Simulation summary

Compound  Space group  System  Theory  Remark  Result  experiment
Ga7InTe3Se5  P3m1, No. 156  +3% biaxial strain in the (0001) plane, other dimensions held  r²SCAN+D3(BJ)  -  calculated smallest valence-to-conduction band gap at the same k-point 0.333 eV  -
CaLu2ZrO6  R3  -  B1WC  -  calculated smallest valence-to-conduction band gap at the same k-point 6.011 eV  -
cyclodecasulfur (S)  C2/c  -  rev-vdW-DF2  -  calculated smallest valence-to-conduction band gap at the same k-point 2.001 eV  -
cadmium selenide (CdSe)  P6_3/mmc, No. 194  started as C2/m  rev-vdW-DF2  doubtful: the gap is so narrow that the bands may be crossed or inverted  calculated smallest valence-to-conduction band gap at the same k-point 0.301 eV  CdSe (P63mc): band gap = 1.8 eV (0 K)
SnSHCl  R3m  -  DFT-r2SCAN  doubtful: the gap is so narrow that the bands may be crossed or inverted  calculated smallest valence-to-conduction band gap at the same k-point 0.826 eV  -
lanthanum lutetium potassium fluoride (LaLuK2F8)  P4/mmm, No. 123  -  DFT-HSE06  -  calculated smallest valence-to-conduction band gap at the same k-point 8.694 eV  -
magnesium molybdenum selenide (MgMo5Se8)  F-43m, No. 216  -  DFT-HSE06  -  calculated smallest valence-to-conduction band gap at the same k-point 0.855 eV; harmonic mean of the directional hole effective masses 2.215 mₑ  -
Ruddlesden-Popper strontium orthostannate  I4/mmm, No. 139  at 1.5 GPa  DFT-r2SCAN  -  calculated smallest valence-to-conduction band gap at the same k-point 4.017 eV  Sr2SnO4 (Cmce) at ambient pressure: optical gap = 4.6 eV (roughly, at an unstated temperature, by optical absorption)